With HSE06+D3(BJ), we obtain for PbSnC2 [P-4m2] a calculated band gap Eg of 0.5 eV. Calculations on Si2GeO6 [C222] (+1% biaxial strain in the (001) plane) with PBEsol yield an average electron effective mass of 0.53 m_e. With r2SCAN+D3(BJ), we obtain for a sheet of In6Se5S (-1% uniaxial strain along a shortest lattice vector) an average electron effective mass of 0.21 m_e. Calculations on ZrSi₂C₂Sn [P3m1, #156] with PET-OMAD-S (machine-learned potential) (remark: without LO-TO splitting) yield a maximum zone-center phonon frequency (no LO-TO splitting) of 860 cm-1. With PBEsol, we obtain for Ag6Cl5I [Cmmm] an average volume per atom of 21 Å3/atom. With PBE+D3(BJ), we obtain for HfSnSSe₃ [P3m1, #156] (biaxially strained by +1.5% in the (0001) plane) a perpendicular strain ε⊥ along the (0001) normal of -0.876 %. Calculations on hexagonal delafossite ScCuO₂ with vdW-DF yield a calculated minimum direct band gap of 2.574 eV. In experiments on ScCuO2 (3-layer polytype, R-3m), the optical gap is 3.88 eV (powder, UV-vis absorption spectra). With r2SCAN, we obtain for CaB₆ [Pm3̄m, #221] a density of 2.461 g cm⁻³, a mean NN distance of 1.867 Å, an a of 4.137 Å and a Ca-site bond length averaged over the 24 nearest neighbours of 3.042 Å. As measured, it has a density of 2.49 g/cm³ (cubic) and a = 4.145 Å (cubic). Calculations on TiTaSi₂ [P6̄m2, #187] with PBEsol yield a K0 of 170 GPa. Calculations on CrF₂ [P2₁/c, #14] (biaxially strained by +1.2% in the (100) plane) with CHGNet 0.3.0+D3(BJ) (machine-learned potential) (remark: without LO-TO splitting) yield a maximum zone-center phonon frequency (no LO-TO splitting) of 382 cm-1. Calculations on Ru5Cu2Al3 [P2/m] with PBEsol yield an average volume per atom of 13 Å3/atom. With PBEsol, we obtain for scrutinyite-type SnO₂ (biaxially strained by -1% in the (010) plane) a longest O–X distance (X = first-shell neighbor) of 2.116 Å and a perpendicular strain ε⊥ along the (010) normal of 1.026 %. With rVV10, we obtain for AuSb₂GaTe₅ [P3̄m1, #164] (under +3% shear between [0001] and [11̄00]) a density of electronic states g(E) within roughly 0.4 eV on either side of the Fermi level of 0.477 states/eV per atom, an elastic strain energy of 1.311 meV atom⁻¹ and a shear stress σs of 0.470 GPa. Calculations on TiAgCu₂ [Fm3̄m, #225] with PBE (remark: without LO-TO splitting) yield a maximum zone-center phonon frequency (no LO-TO splitting) of 231 cm-1. With MACE-MPA-0 (machine-learned potential), we obtain for W₆CoCu [Pm3̄, #200] a K0 of 244 GPa. With PBE, we obtain for LiCuIBr [P3m1] a calculated band gap Eg of 1.8 eV.